Computed values

compound & symmetry & system & theory & remark & result & observed \\
\hline
Na$_{3}$LuBr$_{6}$ & R3 & keeping the Na$_{3}$LuCl$_{6}$ lattice & DFT-PBEsol & - & min. optical phonon freq. at Γ (imag. as negative) 45.70 cm⁻¹ & - \\
RbCaSbI$_{6}$ & P312 & - & r²SCAN+D4 & - & formation enthalpy -1.38 eV/atom & - \\
TaNiCo$_{4}$ & F$\bar{4}$3m & - & TM & - & magnetic moment 0.80 Bohr magnetons per atom & - \\
Ti2AgAl3 & P3m1 & - & DFT-PBEsol & without LO-TO splitting & ω$_{max}$(Γ) 329 cm⁻¹ & - \\
Pd$_{3}$AlGa$_{2}$O$_{6}$ & C2/m & - & DFT-PBEsol & - & bulk modulus K 193 GPa & - \\
Ti$_{2}$CrN & R$\bar{3}$m & - & DFT-PBEsol & - & volume per atom 11.9 Å3/atom & - \\
antiperovskite Mg$_{3}$NBi & - & pressure: 10 GPa & DFT-PBEsol & - & volume per atom 15.3 Å3/atom & - \\
Sc$_{4}$InYN$_{6}$ & C2/m & - & DFT-r2SCAN & - & calculated E$_{g}$^dir 1.846 eV & - \\
ZnCu$_{5}$ & P4/mmm & - & DFT-r2SCAN & - & volume per atom 11.8 Å3/atom & - \\
Al$_{3}$NP$_{2}$ & Imm2 & - & DFT (LDA) & - & shear sound speed (polycrystalline) 4.700 km/s; Debye characteristic temperature from elastic data 616.9 K & - \\
ZnHgSTe & Pmm2 & - & DFT-PBEsol & - & calculated bandgap 0.00 eV & - \\
In$_{2}$GaB$_{6}$ & R$\bar{3}$m & - & DFT-HSE06 & - & formation enthalpy 0.52 eV/atom & - \\
Cs$_{2}$RbMg$_{3}$H$_{9}$ & R$\bar{3}$m & - & DFT-PBEsol & - & calculated E$_{g}$^dir 3.346 eV & - \\
Mg2HgZnTe4 & Pmm2 & +1.6% biaxial strain in the (100) plane & DFT-r2SCAN & without LO-TO splitting & ω$_{max}$(Γ) 257 cm⁻¹ & - \\
NiAs-type magnesium selenide & - & under biaxial strain of +1.5% in the (0001) plane, other dimensions fixed & HSE12 & - & calculated E$_{g}$^dir 3.568 eV; strain energy E$_{s}$ 4.601 meV per atom; half-trace of the in-plane stress tensor (compression negative) 2.417 GPa & unstrained MgSe (zinc blende, F-43m): band gap 4.05 eV (300 K) \\
CuNO$_{3}$ (cuprous nitrate) & R$\bar{3}$c & - & DFT-PBEsol & - & formation enthalpy -0.34 eV/atom & - \\
DyYTi4Co4 & Cmmm & - & DFT-PBEsol & - & formation enthalpy -0.30 eV/atom & - \\
Sr$_{2}$InO$_{3}$H & I4mm & - & r²SCAN+D3(BJ) & - & directionally averaged hole effective mass (harmonic mean) 0.714 m0 & - \\
Ca$_{4}$Co$_{4}$BCSi$_{2}$ & C2/m & - & DFT-PBEsol & - & formation enthalpy -0.32 eV/atom & - \\
MoPt2-type VPt2 & Immm & - & DFT-HSE06 & - & min. optical phonon freq. at Γ (imag. as negative) 110.2 cm⁻¹ & - \\
ZnSbS & Pmn2$_{1}$ & - & DFT-r2SCAN & - & volume per atom 24.6 Å3/atom & - \\
Mn$_{2}$SiMoC$_{4}$ & P3m1 & - & DFT-r2SCAN & - & min. optical phonon freq. at Γ (imag. as negative) 79.85 cm⁻¹ & - \\
L10 MnRh & P4/mmm & - & OFR2 & - & volume per atom 13.5 Å3/atom & volume 13.75 Å³/atom (diffraction) \\
HfNi$_{2}$Si$_{2}$ & I4/mmm & - & MACE-MPA-0 (machine-learned potential) & - & min. optical phonon freq. at Γ (imag. as negative) 102.7 cm⁻¹ & - \\
SrVO$_{2}$ & R$\bar{3}$m & keeping the CaVO$_{2}$ lattice & MS-B86bl & - & magnetic moment 0.74 Bohr magnetons per atom & - \\
AlGa2B6 & R-3m & - & DFT-r2SCAN & - & formation enthalpy 0.27 eV/atom & - \\
TaTiSi$_{2}$C$_{4}$ & P3m1 & - & BLYP & - & formation enthalpy -0.20 eV/atom & - \\
W$_{2}$IrCo & I4/mmm & keeping the W$_{2}$IrRh lattice & DFT-PBEsol & - & magnetic moment 0.00 Bohr magnetons per atom & - \\
WMo2S5Se & P3m1 & - & GFN1-xTB (tight binding) & doubtful: it relaxed to a cell whose proportions differ from the given one's by over 8%; without LO-TO splitting & ω$_{max}$(Γ) 440 cm⁻¹ & - \\
NbPt$_{3}$S$_{8}$ & P$\bar{3}$m1 & - & DFT (LDA) & doubtful: it relaxed to a cell whose proportions differ from the given one's by over 8% & volume per atom 17.9 Å3/atom & - \\
YFe$_{2}$SiP & I4mm & - & DFT-r2SCAN & - & volume per atom 14.1 Å3/atom & - \\
Zn5SSe2Te2 & R3m & - & DFT-HSE06 & - & volume per atom 20.2 Å3/atom & - \\